1. Cu3TaAs2I2 (space group Cmm2): DFT-PBEsol (remark: doubtful) electron effective mass 1.30 m_0
2. Ge1 O6 Si2 (space group #5), (001) in-plane biaxial strain of -1%: CHGNet 0.3.0 (machine-learned potential) atomic volume 13.6 A^3/atom
3. CoNi (space group Imma): EAM (force field) ΔE relative to the R-3m configuration 30.95 meV atom⁻¹
4. Sr2FeVO6 (strontium iron vanadium oxide) (space group #123), lattice fixed to that of Ca2FeVO6: DFT-PBEsol density of electronic states g(E) within roughly 0.2 eV on either side of the Fermi level 0.254 states/eV per atom, spin polarization P close to the Fermi level -42.33 %, largest on-site spin moment 2.217 μ_B
5. Li2TaNbO6 (space group R-3), +1% uniaxial strain along [11-20], other dimensions held: DFT-PBEsol (remark: doubtful) reciprocal of the direction-averaged inverse hole effective mass 1.702 m_0
6. TaWSn2S8 (space group Pmm2): r2SCAN+D3(BJ) atomic volume 21.3 A^3/atom
7. Cd3WS6 (cadmium tungsten sulfide) (space group #225): PET-OMAD-S (machine-learned potential) wavenumber of the lowest-lying optical phonon at the Brillouin zone centre (negative if imaginary) -195.6 cm^-1
8. YCoS3 (yttrium cobalt sulfide) (space group #221): PET-OMat-S (machine-learned potential) shear modulus (VRH average) 9.06 GPa, Hill Young's modulus EH 26.29 GPa, stiffness matrix element C11 111.8 GPa, stiffness matrix element C12 79.18 GPa, stiffness matrix element C44 5.99 GPa
9. intermetallic HfZrTa2W2 (space group #51): DFT (LDA) calculated electronic band gap 0.00 eV
10. Mg2TiSn3O10 (magnesium titanium tin oxide) (space group #8), biaxially strained by +2.25% in the (001) plane, cell otherwise fixed: DFT (LDA) (remark: doubtful) reciprocal of the direction-averaged inverse hole effective mass 2.931 m_0, total energy per atom referenced to zero strain 13.73 meV atom⁻¹
11. Al5InSb6 (aluminum indium antimonide) (space group #157): DFT-PBEsol (remark: doubtful) static dielectric constant ε0 13.7
12. Al1 B1 N2 (space group #156), (0001) in-plane biaxial strain of +1.5%: PW91 atomic volume 8.6 A^3/atom
13. Ge1 Si2 (space group #164), +2.4% [1-100] uniaxial strain: DFT-PBEsol atomic volume 21.1 A^3/atom
14. orthorhombic ZnSiN2 (space group #33), +3% [010] uniaxial strain: PBE+D3(BJ) electron effective mass 0.33 m_0
15. Ge1 S1 Se1 (space group #156), (0001) in-plane biaxial strain of -1.6%: PBE+D3 atomic volume 21.3 A^3/atom
16. Nb2WRuO8 (niobium tungsten ruthenium oxide) (space group #35): DFT-PBE atomic volume 11.5 A^3/atom
17. CsGeCl3 (space group Pm-3m), on the lattice of CsGeBr3: DFT (r2SCAN) mean NN distance 2.995 Å, mean bond length between the Cl site and its 2 nearest neighbours 2.766 Å
18. CdSbSnI (space group Pmmn), at 1 GPa: PBE+D3(BJ) calculated electronic band gap 0.00 eV
19. Zn2SiO4 (space group I-42d), +3.6% uniaxial strain along [001]: rigid-ion Morse (force field) total energy per atom referenced to zero strain 3.060 meV atom⁻¹, uniaxial stress (tension positive) 2.396 GPa
20. CsBe2BO3F2 (space group R32): DFT-PBE static dielectric constant ε0 5.3
21. W3MoGe2Si6 (space group C2/m), -3% biaxial strain in the (100) plane: DFT (r2SCAN) largest Si–ligand distance in the first coordination shell 2.662 Å, ε⊥ (normal to the (100) plane) 1.125 %
22. InAs (indium arsenide), -0.75% [111] uniaxial strain: GFN1-xTB (tight binding) (remark: without LO-TO splitting) highest-frequency Γ mode without LO–TO splitting 230 cm^-1 [measured: unstrained InAs (F-43m): highest zone-centre phonon 214.8 cm⁻¹]
23. KLiMoO4 (potassium lithium molybdenum oxide) (space group #8): DFT-PBE E_f -2.12 eV per atom
24. Sr2ZrTiO6 (strontium zirconium titanium oxide) (space group #87), -1.5% [110] uniaxial strain: rigid-ion Morse (force field) atomic volume 13.0 A^3/atom